rutile SnO2 (P42/mnm), Ir substituting for Sn, 1 in 8 / HSE06 / lattice parameter a: 4.719 Å / cell length c: 3.191 Å / mean dopant–neighbour distance over the 6 closest atoms: 2.006 Å / per-atom volume change ΔV/V0: -1.435 %
tetragonal Mg3IrAu2 (P4/mmm, no. 123), Mg-site In (next to 4 Au, 4 Ir and 6 Mg), 1 in every 12 substituted / r²SCAN / lattice parameter a: 3.185 Å / cell length c: 9.858 Å / mean dopant–neighbour distance over the 14 closest atoms: 2.974 Å / per-atom volume change ΔV/V0: 0.958 %
hexagonal Ti4AlGeC2 (P-6m2, no. 187), Ge-site Si, 1 in every 4 substituted / r²SCAN / lattice parameter a: 3.069 Å / cell length c: 13.28 Å / mean dopant–neighbour distance over the 12 closest atoms: 2.894 Å / per-atom volume change ΔV/V0: -0.387 %
trigonal SrRh2P2 (P3221, no. 154), Rh-site Ru (site 2 of 2), 1 in every 12 substituted / r²SCAN / lattice parameter a: 6.727 Å / cell length c: 7.057 Å / mean dopant–neighbour distance over the 4 closest atoms: 2.274 Å / per-atom volume change ΔV/V0: -0.069 %
trigonal CaCu6Sb4 (P3, no. 143) / r²SCAN / lattice parameter a: 7.585 Å / cell length c: 4.063 Å
La3IrAu (Cmcm) / r²SCAN / lattice parameter a: 4.203 Å / b: 13.43 Å / cell length c: 10.77 Å
triclinic In6P2As3Sb (P1, no. 1), P-site S (site 1 of 2), 1 in every 4 substituted / r²SCAN / lattice parameter a: 4.368 Å / b: 7.526 Å / cell length c: 11.45 Å / mean dopant–neighbour distance over the 4 closest atoms: 2.699 Å / per-atom volume change ΔV/V0: 1.414 %
cubic Hf3Si (Pm-3n, no. 223), Hf-site Zr, 1 in every 24 substituted / r²SCAN / lattice parameter a: 5.375 Å / mean dopant–neighbour distance over the 14 closest atoms: 3.133 Å / per-atom volume change ΔV/V0: 0.152 %
In4GaAl2N7 (Cm), Hg substituting for In (site 1 of 4), 1 in 8 / r²SCAN / lattice parameter a: 14.87 Å / b: 3.311 Å / cell length c: 8.293 Å / mean dopant–neighbour distance over the 4 closest atoms: 2.264 Å / per-atom volume change ΔV/V0: 0.625 %
orthorhombic PbSn3Te4 (Cmmm, no. 65), Sn-site Cu (site 1 of 2), 1 in every 12 substituted / r²SCAN / lattice parameter a: 8.976 Å / b: 12.91 Å / cell length c: 4.536 Å / mean dopant–neighbour distance over the 6 closest atoms: 3.073 Å / per-atom volume change ΔV/V0: -0.377 %
tetragonal Si7C (I-42m, no. 121) / r²SCAN / lattice parameter a: 5.177 Å / cell length c: 10.25 Å / calculated density: 2.522 g/cm³ / average nearest-neighbor distance: 2.097 Å / separation of the closest pair of atoms: 1.947 Å
Sr2Pd (I4/mmm), Pt substituting for Pd, 1 in 9 / r²SCAN / lattice parameter a: 3.788 Å / cell length c: 14.44 Å / mean dopant–neighbour distance over the 8 closest atoms: 3.187 Å / per-atom volume change ΔV/V0: -0.347 %
tetragonal Mg8Ag8Zn15Ga (I-4m2, no. 119) / r²SCAN / lattice parameter a: 8.096 Å / cell length c: 15.72 Å
Hf3ZrO8 (I-42m), Sc substituting for Zr, 1 in 5 / r²SCAN / lattice parameter a: 5.074 Å / cell length c: 10.38 Å / mean dopant–neighbour distance over the 4 closest atoms: 2.084 Å / per-atom volume change ΔV/V0: -0.038 %
CdZn3Se3Te (P3m1) / HSE06 / lattice parameter a: 4.162 Å / cell length c: 13.84 Å / calculated density: 5.382 g/cm³ / average nearest-neighbor distance: 2.528 Å / separation of the closest pair of atoms: 2.474 Å
orthorhombic perovskite LaGaO3, O-site C (site 1 of 2), 1 in every 24 substituted / HSE06 / lattice parameter a: 5.544 Å / b: 7.803 Å / cell length c: 5.529 Å / mean dopant–neighbour distance over the 2 closest atoms: 2.015 Å / per-atom volume change ΔV/V0: 1.411 %
YMn2PN (Cmcm) / PBEsol / lattice parameter a: 3.571 Å / b: 10.31 Å / cell length c: 6.665 Å
cubic La2Zr2O7 (Fd-3m, no. 227), O-site As (next to 4 La), 1 in every 28 substituted / HSE06 / lattice parameter a: 10.98 Å / mean dopant–neighbour distance over the 4 closest atoms: 2.748 Å / per-atom volume change ΔV/V0: 5.572 %
cubic Gd2Ti2O7 (Fd-3m, no. 227), Gd-site Y, 1 in every 8 substituted / PBEsol / lattice parameter a: 10.12 Å / mean dopant–neighbour distance over the 2 closest atoms: 2.159 Å / per-atom volume change ΔV/V0: -0.278 %
tetragonal U2SiGeO8 (I-4, no. 82) / PBEsol / lattice parameter a: 5.019 Å / cell length c: 11.01 Å
trigonal Mg6Pd2Zn (P-3m1, no. 164) / r²SCAN / lattice parameter a: 4.625 Å / cell length c: 8.632 Å / calculated density: 4.404 g/cm³ / average nearest-neighbor distance: 2.717 Å / separation of the closest pair of atoms: 2.641 Å
Sc5Ir3 (P63/mcm) / r²SCAN / lattice parameter a: 7.873 Å / cell length c: 5.682 Å
monoclinic MgHg2Te3 (Cm, no. 8), Te-site I (next to 2 Hg and 2 Mg), 1 in every 18 substituted / r²SCAN / lattice parameter a: 8.077 Å / b: 13.95 Å / cell length c: 7.571 Å / mean dopant–neighbour distance over the 4 closest atoms: 3.174 Å / per-atom volume change ΔV/V0: 1.763 %
B-Ta2O5 (C2/c, no. 15) / r²SCAN / lattice parameter a: 12.85 Å / b: 4.873 Å / cell length c: 5.542 Å [measured: a = 12.785, b = 4.854, c = 5.528 Å (X-ray powder diffraction, on the paper's own axes)]